Calculated properties

r²SCAN+rVV10 run on wurtzite AlN with C and O substituting for 2.08% and 2.08% of the anions, respectively, Al48CN46O supercell, cell shape and volume relaxed to zero stress (remark: not checked against measurements) finished: a = 3.109 angstrom, unit-cell parameter c = 4.976 angstrom
RPBE run on anti-CdI2-type Ti2O in P-3m1 finished: lattice constant a = 2.998 angstrom, c-axis length = 4.858 angstrom; vs experiment: a = 2.96 Å (anti-CdI2 type, 298 K)
PBEsol run on Pca2₁ HfO2, (001) film, εxx = εyy = -2% (remark: not checked against measurements) finished: a = 5.124 angstrom, b lattice parameter = 4.917 angstrom, unit-cell parameter c = 5.111 angstrom
r2SCAN run on HfCuSiAs in No. 129 finished: lattice constant a = 3.622 angstrom, c-axis length = 9.671 angstrom; vs experiment: a = 3.634, c = 9.601 Å